First-principles data

Within DFT-r2SCAN, a slab cut parallel to the (100) plane of Ni3Pt4W2 (about 8 Å thick (on the ordered crystal's own axes), with Cu for the outermost Ni) is found to have an E_vac − E_F of 4.16 eV.
The (110) surface of V2RhPd2 (I4/mmm) (5.7 Å film) was studied in DFT-PBEsol, where its E_vac − E_F equals 4.77 eV.
The (110) surface of IrRhW2 (P4/mmm) (3.9 Å film) was studied in DFT-HSE06, where its E_vac − E_F equals 4.56 eV.
The (001) surface of CoSiZr (Pnma) (17.6 Å film) was studied in DFT-HSE06, where its E_vac − E_F equals 3.31 eV.
In experiments on Te2Ti (1T-CdI2 type, P-3m1), the work function is 5.5 eV ((001) face, very-low-energy electron diffraction). A 2D form of Te2Ti (R-3m) (1 layer) was studied in r2SCAN+D3(BJ), where its E_vac − E_F equals 4.92 eV.
The (11-20) surface of BaRh2Zn (R3m) (6.6 Å film) was studied in HISS+SOC, where its E_vac − E_F equals 2.86 eV.
Within r2SCAN+rVV10, a 2D form of GaNi3Te2 (P63/mmc) (1 layer) is found to have an E_vac − E_F of 4.37 eV.
Within DFT-PBEsol, the (110) surface of V5MnRu4 (P4/mmm) (8.3 Å film) is found to have an E_vac − E_F of 4.78 eV.